Computed values

At the DFT-HSE06 level, the (11-20) surface of KSmS2 (space group R-3m) (6.2 Å film) shows a highest spin moment of any atom of 5.038 μ_B.
At the DFT-PBEsol level, Pd substituting for Se (site 1 of 2) in ε-InSe (space group P-6m2) (1 in 16) shows a calculated widest DOS gap near the Fermi level EF of 0.729 eV and a calculated HOMO-LUMO energy gap ΔEHL of 0.729 eV. Experimentally, undoped InSe (P-6m2) has a band gap of 1.31 eV (4 K, near-band-edge photoluminescence peak).
According to DFT-r2SCAN, cubic TiS2 (space group Fd-3m) has a VRH shear modulus G of 34.25 GPa, a Hill-averaged Young's modulus of 84.89 GPa, an elastic stiffness coefficient c11 of 87.17 GPa, an elastic stiffness coefficient c12 of 37.74 GPa, an elastic stiffness coefficient c44 of 42.62 GPa and a Poisson's ratio from the Hill-averaged bulk and shear moduli of 0.239.
At the DFT-PBEsol level, Mg2Hf2SbAs (space group Cmcm) shows a bulk modulus B of 80 GPa.